Computed values

With HSE, we obtain for neutral zinc on the selenium site (site 1 of 3) in Cd₂Zn₄S₃Se₃ (space group No. 156) (48-site supercell) a calculated E_LUMO − E_HOMO of 0.118 eV.
Calculations on neutral lanthanum on the aluminum site (4-fold site) in LaGaAl₃ (space group No. 107) (45-atom simulation cell, with respect to the elemental phases) with HSE (remark: doubtful: it includes the strain energy of another functional's geometry) yield a defect formation enthalpy ΔH_f of 1.7 eV.
With SevenNet-0 (machine-learned potential), we obtain for Pt₂Ag₃ (space group No. 84) a lowest zone-centre optic mode frequency (negative when imaginary) of 59.39 cm⁻¹.
Calculations on Mg₂Pd₃Sn (space group No. 12) with r²SCAN yield a unit-cell edge length a of 7.852 angstrom, a unit-cell parameter b of 4.532 angstrom, a cell parameter along the c axis of 5.526 angstrom, a D_calc of 8.218 g/cm^3, a mean distance to the closest neighbouring atom of 2.740 angstrom and an average distance between Sn and its 8 nearest neighbours of 2.774 angstrom.
Calculations on a neutral phosphorus-site vacancy (site 3 of 8) in ordered Ga₀.₆₂₅Al₀.₃₇₅P (space group No. 6) (32-site supercell) with GGA-PBEsol (remark: doubtful) yield a net spin magnetic moment per cell of 0.333 μB and a maximum spin magnetic moment on a single atom of 0.035 μB.
With WC, we obtain for a substitutional niobium impurity at the indium site in L12 Pt₃In (space group No. 221) (1 of 8 replaced) (remark: doubtful: it includes the strain energy of another functional's geometry) an energy of substitution of -2.1 eV.
Calculations on a neutral oxygen interstitial defect in NaFeAlH₆ (space group No. 149) (72-site supercell) with LDA yield a net spin magnetic moment per cell of 2 μB.
Calculations on HfSeH₂ (space group No. 160) with GGA-PBEsol yield an average volume per atom of 12 Å^3/atom.
Calculations on the (0001) surface of Zn4Al3 (space group P63/m) (4.6 Å film) with HSE yield a calculated energy gap of 0.0 eV.
With GGA-PBEsol, we obtain for a neutral nitrogen interstitial defect in CaAu₂ (space group No. 74) (24-site supercell) an electronic density of states near the Fermi level (within about 0.4 eV) of 0.301 states/eV per atom.
With r²SCAN, we obtain for a substitutional arsenic impurity at the silicon site in Y₂PtSi₃ (space group No. 191) (1 of 12 replaced) a unit-cell edge length a of 8.106 angstrom, a cell parameter along the c axis of 4.129 angstrom, a mean dopant–neighbour distance over the 3 closest atoms of 2.410 angstrom and a relative change in volume per atom of 0.519 %.
Calculations on a (101̄0) slab of Zr₃Mn₃Ge₂Si (film thickness ~11 Å, plane indexed on the ordered lattice) with GGA-PBEsol yield a work function Φ of 3.7 eV.
Calculations on Sc₁₅WSi₃₂ (space group No. 1) with GGA-PBEsol yield an electronic density of states near the Fermi level (within about 0.4 eV) of 0.358 states/eV per atom.
Calculations on the (100) surface plane of FeRh₂Co (space group No. 119) (d_slab = 7.3 Å) with r²SCAN (remark: doubtful: it includes the strain energy of another functional's geometry) yield a surface energy γ of 2.3 J m⁻².
Calculations on the (010) surface plane of RuIrO₄ (space group No. 65) (d_slab = 12.6 Å) with GGA-PBEsol yield an electronic density of states near the Fermi level (within about 0.2 eV) of 0.569 states/eV per atom.
With HSE03, we obtain for a sheet of Hf2ZrTiTe8 (space group C2/m) (1 layer) (remark: doubtful) a work function Φ of 4.8 eV.
With PET-OMat-S (machine-learned potential), we obtain for CuMn₂Sn₂ (space group No. 51) a Voigt–Reuss–Hill shear modulus of 29.24 GPa, an E_VRH of 77.77 GPa and a Poisson's ratio from the Hill-averaged bulk and shear moduli of 0.330.
Calculations on ZnGeSbP (space group No. 24) with HISS yield a calculated energy gap of 1.1 eV.
Calculations on neutral iron on the germanium site (site 2 of 3) in Fe₁₁Ge₅ (space group No. 221) (32-site supercell) with PBEsol+DMFT yield a highest long-lived on-site d-electron moment in the paramagnetic (PM) phase of 2.555 μB and a maximum equal-time d-shell moment of 2.786 μB.
Calculations on the (100) surface plane of TiCuGeSi (space group No. 129) (d_slab = 7.2 Å) with HSE yield a calculated energy gap of 0.0 eV.
With r²SCAN, we obtain for the (010) surface plane of Ba₆IrO₂ (space group No. 12) (d_slab = 4.4 Å) a work function Φ of 2.2 eV.
Calculations on a substitutional sodium impurity at the silicon site in CaF2-type CoSi₂ (1 of 16 replaced) with optB88-vdW yield an energy of substitution of 2.5 eV.
Calculations on the (100) surface of ScRhAu2 (space group I4/mmm) (9.7 Å film) with HSE12 yield a work function Φ of 4.3 eV.
With HSE, we obtain for the (010) surface plane of ordered Cs₀.₄Li₀.₆I (space group No. 12) (d_slab = 9.3 Å) a calculated lowest direct bandgap of 4.732 eV.
With PET-OMat-S (machine-learned potential), we obtain for a substitutional nickel impurity at the silver site in tetragonal AgInSe₂ (1 of 8 replaced) an energy of substitution of 0.7 eV.
With SevenNet-l3i5 (machine-learned potential), we obtain for A15 Nb₃Sn (space group No. 223) a formation energy from the elements of -0.2 eV per atom. As measured, NbSn0.3333 (alloy, Pm-3n) has a formation enthalpy of -21.59 kJ/mol (298 K, Knudsen effusion mass spectrometry at high temperature).
Calculations on the (100) surface plane of CaMg₂Cu₄ (space group No. 139) (d_slab = 13.1 Å) with LDA (remark: doubtful: it includes the strain energy of another functional's geometry) yield a surface energy γ of 1.3 J m⁻².
With HSE, we obtain for Ag₂CrGaF₈ (space group No. 65) a calculated energy gap of 4.0 eV.
Calculations on the (11-20) surface of BaSrNCl (space group R3m) (3.9 Å film) with GGA-PBEsol yield a surface energy γ of 0.4 J m⁻².
Calculations on La₂Cu₆P₃ (space group No. 157) with LDA yield an electronic density of states near the Fermi level (within about 0.4 eV) of 0.396 states/eV per atom.
Calculations on a substitutional nickel impurity at the copper site (site 1 of 2) in luzonite (Cu₃AsS₄) (1 of 15 replaced) with MACE-MPA-0 (machine-learned potential) yield an energy of substitution of 0.2 eV.
With rev-vdW-DF2, we obtain for the (100) surface plane of W₂RuPt (space group No. 139) (d_slab = 7.8 Å) (remark: doubtful: it includes the strain energy of another functional's geometry) a surface energy γ of 3.5 J m⁻².